Computed values

SnSi11 in P3m1 / LDA (remark: doubtful: it includes the strain energy of another functional's geometry) / ΔHf: 0.1 eV/atom
orthorhombic Li2SiSSe2 in Cmc21, No. 36 / PBEsol+D3 / ΔHf: -0.9 eV/atom
CaNiGe in P4/nmm / MACE-MPA-0 (machine-learned potential) / ΔHf: -0.6 eV/atom
ScAuF6 in R-3 / PBEsol / ΔHf: -2.3 eV/atom
tetragonal LiAg2SbS4 in I-4, No. 82 / MS2 (remark: doubtful: it includes the strain energy of another functional's geometry) / ΔHf: -0.4 eV/atom
tetragonal perovskite SrNbO3 in I4/mcm, No. 140 / HSE06 (remark: doubtful: it includes the strain energy of another functional's geometry) / ΔHf: -2.9 eV/atom
tetragonal Ta2H in I41/amd, No. 141 / PBEsol / ΔHf: -0.1 eV/atom [measured: Ta2H (phase not stated): formation enthalpy -32.6 kJ/mol (single crystal, 298 K)]
orthorhombic In4AuSbAs4 in Imm2, No. 44 / MACE-MPA-0 (machine-learned potential) / ΔHf: -0.1 eV/atom
Hf3ZrRu4Sb4 in P-43m / PBEsol / ΔHf: -0.5 eV/atom
rhombohedral ordered In0.25Ga0.75N in R3m, No. 160 / rSCAN (remark: doubtful: it includes the strain energy of another functional's geometry) / ΔHf: -0.5 eV/atom
tetragonal ordered Ge0.5Si0.5NbSb in P-4m2, No. 115 / r2SCAN+D3(BJ) / ΔHf: -0.5 eV/atom
gamma TiAl / HSE06 (remark: doubtful: it includes the strain energy of another functional's geometry) / ΔHf: -0.5 eV/atom [measured: formation enthalpy -72.7 kJ/mol]
MgAgCu in P4/nmm / PET-MAD-S 1.6 (machine-learned potential) / ΔHf: -0.1 eV/atom
Rb2LaBiTe4 in P2/m / r2SCAN+D4 / ΔHf: -1.2 eV/atom
hexagonal ordered Cu3Al0.5Ga0.5 in P-6m2, No. 187 / r2SCAN / ΔHf: -0.1 eV/atom
hexagonal Li5Pd in P-62m, No. 189 / optB88-vdW / ΔHf: -0.2 eV/atom
tetragonal Hf2NbSi in P4/mmm, No. 123 / MS-B86bl / ΔHf: -0.3 eV/atom
tetragonal ordered MnCo2In1.5Ga1.5 in I4/mmm, No. 139 / vdW-DF-cx (remark: doubtful: it includes the strain energy of another functional's geometry) / ΔHf: 0.1 eV/atom
trigonal Cu2ZrP2 in P-3m1, No. 164 / HSE06 / ΔHf: -0.8 eV/atom
hexagonal La2PtZnSi2 in P-6m2, No. 187 / OFR2 (remark: doubtful: it includes the strain energy of another functional's geometry) / ΔHf: -0.9 eV/atom
trigonal TiMo2S5Se in P3m1, No. 156 / r2SCAN+D3(BJ) / ΔHf: -1.1 eV/atom
trigonal Ta5W4 in P-3m1, No. 164 / PET-MAD-S 1.6 (machine-learned potential) / ΔHf: -0.1 eV/atom
monoclinic Cu2CdSnSeS3 in Cm, No. 8 / PBEsol / ΔHf: -0.4 eV/atom
rhombohedral Ba2PdGe in R3m, No. 160 / r2SCAN / ΔHf: -0.7 eV/atom